Q: What does TM give for hexagonal SiO2 [P6322] (-2% [1-100] uniaxial strain)?
A: The electron effective mass is 0.58 m0.
Experimentally, SiO2 (amorphous) has an electron mass of 0.5 m_e (film, tunnelling effective mass, thermally grown thin oxide, Fowler-Nordheim tunnelling).

Q: What does DFT (PBEsol) give for cubic TiMg6O8 [Fm-3m] (-1% [001] uniaxial strain) (remark: without LO-TO splitting)?
A: The highest Γ-point phonon frequency is 651 1/cm.

Task: estimate the HSE06 hybrid DFT result for CaY2ZrO6 [R3] (remark: doubtful).
Answer: hole effective mass (harmonic mean over directions) 2.610 m0

Q: What does PET-OMat-S (machine-learned potential) give for Mn4SiC2As [P-6m2] (remark: not the ground state)?
A: The compression modulus is 148 GPa.

Task: estimate the r2SCAN+rVV10 result for monoclinic Pt3WS8 [C2/m].
Answer: N(E) within ~0.4 eV of EF 0.237 states/eV per atom

Task: estimate the rVV10 result for monoclinic C3H3BrN2O3 [P21/m] (ε_biax = +1% in the (100) plane).
Answer: calculated minimum vertical band gap 2.874 eV

Q: What does r2SCAN+D3(BJ) give for triclinic C14H16Cl2N2O6 [P-1] (ε_biax = +1.2% in the (100) plane) (remark: doubtful)?
A: The hole effective mass (harmonic mean over directions) is 4.458 m0.

Q: What does DFT (PBEsol) give for tetragonal Au4Ti [I4/m] (ε_biax = +1% in the (001) plane)?
A: The atomic volume is 16.6 Å³ per atom.

Q: What does HSE06 hybrid DFT give for monoclinic PbN3I [P21/m] (remark: doubtful: this method may have relaxed the cell to another structure than the given one)?
A: The threshold energy for strong absorption (10 per micrometer) is 3.583 eV.

Task: estimate the DFT (PBEsol) result for trigonal Al3Pt2 [P-3m1] (-1% [11-20] uniaxial strain).
Answer: N(E) within ~0.2 eV of EF 0.172 states/eV per atom, total energy per atom referenced to zero strain 1.109 meV per atom and σ_uniaxial (tensile > 0) -1.982 GPa

Task: estimate the r2SCAN meta-GGA result for monoclinic Al6NiCu3Co2 [Pm] (+4.5% [001] uniaxial strain).
Answer: calculated energy gap 0.00 eV

Task: estimate the HSEsol result for trigonal Bi2CN2O2 [P-3m1].
Answer: threshold energy for strong absorption (10 per micrometer) 3.321 eV, reflectivity at 589 nm 19.08 %, RI at 589 nm 2.551, 589 nm extinction coefficient 0.000, RI at 193 nm 2.490 and 193 nm extinction coefficient 2.147

Task: estimate the r2SCAN meta-GGA result for rhombohedral TaLaBa2O6 [R-3] (-0.75% [1-100] uniaxial strain).
Answer: total energy per atom referenced to zero strain -0.542 meV per atom and σ_uniaxial (tensile > 0) 0.199 GPa

Task: estimate the r2SCAN meta-GGA result for monoclinic MoTi2HfC2N2 [C2] (Imm2 atomic arrangement).
Answer: atomic volume 10.5 Å³ per atom

Task: estimate the TPSS result for tetragonal RhCrMo2N [P4/mmm].
Answer: calculated energy gap 0.00 eV

Task: estimate the MN12-SX result for rhombohedral PtRaCl6 [R-3m] (ε_biax = +1.5% in the (0001) plane, all other strains zero).
Answer: threshold energy for strong absorption (10 per micrometer) 3.982 eV, reflectivity at 589 nm 11.95 %, RI at 589 nm 2.057, 589 nm extinction coefficient 0.000, RI at 193 nm 1.698 and 193 nm extinction coefficient 1.049

Q: What does DFT (PBEsol) give for tetragonal AlPt12Mo3 [P4/mmm]?
A: The crystal density is 18.43 g/cm3, the ⟨dNN⟩ is 2.752 Å, the unit-cell edge length a is 3.906 Å, the c-axis lattice parameter is 15.68 Å and the avg. NN distance at the Mo site (12 neighbors) is 2.765 Å.

Task: estimate the r2SCAN+D3(BJ) result for monoclinic C2H10N2OS3W [P21/c].
Answer: atomic volume 11.4 Å³ per atom
In the lab, it shows a volume of 11.75 Å³/atom (293 K, diffraction).

Task: estimate the DFT (PBEsol) result for hexagonal Rh6VNb [P-6m2].
Answer: heat of formation -0.46 eV atom⁻¹

Task: estimate the r2SCAN meta-GGA result for hexagonal Fe6MnGe [P-6m2].
Answer: net magnetic moment μ 2.51 μB/atom

Q: What does HSE06 hybrid DFT give for hexagonal GaInS3 [P61]?
A: The unit-cell edge length a is 6.789 Å, the c-axis lattice parameter is 18.14 Å, the crystal density is 3.863 g/cm3, the ⟨dNN⟩ is 2.312 Å, the shortest Ga–neighbor distance in the first coordination shell is 2.250 Å and the longest Ga–neighbour distance in the first coordination sphere is 2.318 Å.
In the lab, it shows a = 6.631, c = 17.929 Å (single crystal, 100 K, single-crystal X-ray diffraction).

Task: estimate the DFT-LDA result for monoclinic PuGe2 [C2/c] (+2.25% [001] uniaxial strain).
Answer: largest on-site spin moment 4.908 Bohr magnetons

Task: estimate the revTPSS result for tetragonal CoIrLu2 [P4/mmm] (remark: doubtful: the cell may not be fully relaxed).
Answer: N(E) within ~0.2 eV of EF 0.348 states/eV per atom, ⟨vF⟩ 6.352 10⁵ m/s, near-EF spin polarization 29.49 % and largest on-site spin moment 0.694 Bohr magnetons

Q: What does PET-OMat-S (machine-learned potential) give for Zr3SiP [Cmcm]?
A: The heat of formation is -0.96 eV atom⁻¹.